We ran r²SCAN on orthorhombic Pt6Fe5Mn (Cmmm, #65) (remark: not the ground state) and found that its V/N is 14.1 Å^3/atom.

We ran r²SCAN on TaNb2Si2 (P4/mbm) (+1.6% biaxial strain in the (110) plane) and found that its V/N is 16.1 Å^3/atom.

When tetragonal Al8Ga4PtAgLa2 (I4/mmm, #139) is calculated with PBEsol, the V/N is 18.9 Å^3/atom.

When orthorhombic SnHgAg2Se4 (Pmn2_1, #31) is calculated with PET-OMAD-S+D3(BJ) (machine-learned potential), the V/N is 26.3 Å^3/atom. When SnHgAg2Se4 (Pmn21) is measured, the volume is 27.13 Å³/atom (diffraction).

We ran optB88-vdW on MnCo2In (Fm-3m) and found that its V/N is 13.2 Å^3/atom.

When orthorhombic Pb3Mg2S3Se2 (Imm2, #44) ((001) biaxial strain, ε = -1%) is calculated with HSE06, the V/N is 24.0 Å^3/atom.

When monoclinic Sc2YLa3O6 (C2/m, #12) (uniaxial [001] strain of +1%) is calculated with PET-OMAD-S (machine-learned potential), the V/N is 20.0 Å^3/atom.

We ran r²SCAN on orthorhombic ZnMgO2 (Pna2_1, #33) and found that its V/N is 11.8 Å^3/atom.

When monoclinic Ge3Sn3Si2 (Cm, #8) ((001) biaxial strain, ε = +1%) is calculated with GFN1-xTB (tight binding), the V/N is 26.6 Å^3/atom.

We ran r²SCAN on Cd4ZnO5 (R3m) (at 8 GPa) and found that its V/N is 14.5 Å^3/atom.

We ran PBEsol on trigonal GaIn2N3 (P3m1, #156) and found that its V/N is 14.1 Å^3/atom.

When NaBiTi2O6 (P4mm) is calculated with MACE-MPA-0 (machine-learned potential) (remark: doubtful: it relaxed to a cell whose proportions differ from the given one's by over 8%), the V/N is 13.6 Å^3/atom.